{"compound": "Al2Fe4NbTa(11-20) surface", "space_group": "#166", "system": "slab thickness = 10.4 Å", "method": "GGA-PBE", "remark": "doubtful", "surface formation energy [J/m²]": 2.74}
{"compound": "ordered In0.5Ga0.5Se", "space_group": "#160", "system": "2D sheet, 3L", "method": "PBE+D3", "remark": "doubtful", "valence band maximum below the vacuum level [eV]": 5.62}
{"compound": "ordered Sc0.6In0.4N", "space_group": "#12", "system": "substitutional zirconium impurity at the scandium site (site 1 of 2), substituted fraction x = 1/9", "method": "DFT-LDA", "remark": "doubtful: it includes the strain energy of another functional's geometry", "ΔE_sub [eV]": 0.85}
{"compound": "Pt4SSe3Te4", "space_group": "P3m1", "system": "As substituting for Te (site 2 of 4), 25% As", "method": "PBE+D3(BJ)", "density of states within about 0.4 eV of the Fermi energy [states/eV per atom]": 0.348}
{"compound": "Nb2O5", "system": "2D sheet", "method": "r2SCAN meta-GGA", "E_vac − E_CBM [eV]": 6.34}
{"compound": "Sn2CaBaO6", "space_group": "#123", "method": "MACE-MPA-0+D3(BJ) (machine-learned potential)", "atomic volume [Å^3/atom]": 13.8}
{"compound": "ordered MoSe1.4Te0.6", "space_group": "#8", "system": "2D sheet, 2L", "method": "PBE+D3(BJ)", "energy of cleavage [J/m²]": 0.60}
{"compound": "Cd3SSeTe", "space_group": "#156", "system": "neutral sulfur-site vacancy, 24 atoms/cell", "method": "HSE06 hybrid DFT", "computed largest spacing between adjacent energy levels near the Fermi level [eV]": 1.042, "computed energy gap between occupied and unoccupied states [eV]": 1.042}
{"compound": "CoRh", "space_group": "#187", "method": "GGA-PBEsol", "density of states within about 0.2 eV of the Fermi energy [states/eV per atom]": 1.241, "mean magnitude of the group velocity on the Fermi surface [10⁵ m/s]": 3.369, "spin polarization ratio near the Fermi energy [%]": -3.32, "maximum spin magnetic moment on a single atom [μ_B]": 1.829}
{"compound": "Bi2InAg3O6", "space_group": "#12", "method": "GGA-PBE", "volumetric mass density [g cm⁻³]": 7.466, "average distance from each atom to its closest neighbor [angstrom]": 2.148, "unit-cell edge length a [angstrom]": 6.182, "b-axis length [angstrom]": 10.74, "c lattice constant [angstrom]": 6.708, "interaxial angle β in the conventional cell [°]": 108.0}
{"compound": "O3-CrKS2", "system": "substitutional sodium impurity at the potassium site, substituted fraction x = 1/7", "method": "revTPSS", "net spin magnetisation per cell [μ_B]": 21, "maximum spin magnetic moment on a single atom [μ_B]": 2.991}
{"compound": "Al3In3Ga2N8", "space_group": "Cm", "method": "PET-OMAD-S (machine-learned potential)", "atomic volume [Å^3/atom]": 12.5}
{"compound": "4H-Ge(0001) surface", "space_group": "#194", "system": "19.7 Å layer with hydrogen surface passivation", "method": "GGA-PBE", "E_vac − E_CBM [eV]": 4.14}
{"compound": "In4S4TeSe", "space_group": "#1", "method": "SCAN", "ΔE_mix vs. C2 In2S2Se and C2 In2S2Te [meV/atom]": 2.448}
{"compound": "Cu2InGaSe4", "space_group": "I-4", "system": "Ge substituting for Ga, 1 in 4", "method": "PBE+D3(BJ)", "remark": "doubtful: it includes the strain energy of another functional's geometry", "ΔE_sub [eV]": 1.35}
{"compound": "BPS4", "space_group": "#82", "system": "substitutional germanium impurity at the boron site, substituted fraction x = 1/5", "method": "GGA-PBE", "net spin magnetisation per cell [μ_B]": 1, "maximum spin magnetic moment on a single atom [μ_B]": 0.165}
{"compound": "Al2GaIn2PAs4", "space_group": "#8", "method": "GGA-PBE", "electron effective mass m* [m_e]": 0.05}
{"compound": "Li4SiO4", "space_group": "Cmcm", "method": "LAK", "electron effective mass m* [m_e]": 0.62}
{"compound": "wurtzite CdO", "space_group": "P63mc", "system": "(11-20) surface, 7.3 Å film", "method": "PBE+D3", "E_vac − E_CBM [eV]": 5.16}
{"compound": "Ni4MgS8", "space_group": "#166", "system": "neutral sulfur-site vacancy (3-fold site), 26 atoms/cell", "method": "GGA-PBE", "remark": "doubtful", "density of states within about 0.4 eV of the Fermi energy [states/eV per atom]": 0.588}
{"compound": "AlGaSc2O6", "space_group": "#146", "system": "neutral scandium-site vacancy (site 1 of 2), 40 atoms/cell", "method": "HSEsol", "computed largest spacing between adjacent energy levels near the Fermi level [eV]": 4.138, "computed energy gap between occupied and unoccupied states [eV]": 1.345, "net spin magnetisation per cell [μ_B]": 3, "maximum spin magnetic moment on a single atom [μ_B]": 0.635}
{"compound": "cubic Ag2O(111) surface", "space_group": "#224", "system": "slab thickness = 8.2 Å", "method": "PBE+D3(BJ)", "remark": "doubtful: it includes the strain energy of another functional's geometry", "surface formation energy [J/m²]": 0.73}
{"compound": "zinc-blende InP", "space_group": "#216", "experiment": "volume = 25.03 Å³/atom (diffraction)", "method": "PBE+D3", "atomic volume [Å^3/atom]": 26.4}
{"compound": "ordered HfSe1.5Te0.5", "space_group": "#156", "system": "substitutional chlorine impurity at the selenium site (site 1 of 3), substituted fraction x = 1/12", "method": "PBE+D3(BJ)", "unit-cell edge length a [angstrom]": 3.655, "c lattice constant [angstrom]": 13.08, "average distance from the dopant site to its 3 nearest neighbors [angstrom]": 2.713, "ΔV_atom/V_atom [%]": -0.480}
{"compound": "GeSb2Te4", "space_group": "#166", "method": "r2SCAN meta-GGA", "remark": "doubtful", "density of states within about 0.2 eV of the Fermi energy [states/eV per atom]": 0.313}
{"compound": "In2GaS3", "system": "sheet", "method": "SCAN", "remark": "doubtful: it includes the strain energy of another functional's geometry", "ΔE_mix vs. isostructural 2D InS and 2D GaS [meV/atom]": 6.738}
{"compound": "Ge2SiN4(010) surface", "space_group": "#11", "system": "slab thickness = 4.6 Å", "method": "GGA-PBE", "valence band maximum below the vacuum level [eV]": 5.96}
{"compound": "CuAu-ordered In0.5Ga0.5P", "space_group": "#115", "method": "DFT-LDA", "remark": "doubtful: it includes the strain energy of another functional's geometry", "ΔE_mix vs. F-43m InP and F-43m GaP [meV/atom]": 24.21}
{"compound": "Mo2WS4Se2", "space_group": "#8", "system": "2D sheet, layer number N = 1", "method": "SevenNet-l3i5+D3(BJ) (machine-learned potential)", "formation energy per atom [eV per atom]": -0.78}
{"compound": "ScInO3(001) surface", "space_group": "#12", "system": "slab thickness = 19.7 Å", "method": "GGA-PBEsol", "average distance from each atom to its closest neighbor [angstrom]": 2.069, "slab thickness between the outermost nuclei [angstrom]": 17.52, "shortest interatomic distance d_min [angstrom]": 1.982}
{"compound": "CuO", "space_group": "#131", "system": "(001) biaxial strain, ε_∥ = +1%", "method": "GGA-PBE", "density of states within about 0.4 eV of the Fermi energy [states/eV per atom]": 0.581}
{"compound": "SnCuAg2", "space_group": "#31", "method": "MACE-MPA-0 (machine-learned potential)", "Voigt–Reuss–Hill shear modulus [GPa]": 17.67, "aggregate Young's modulus Y (VRH) [GPa]": 49.11}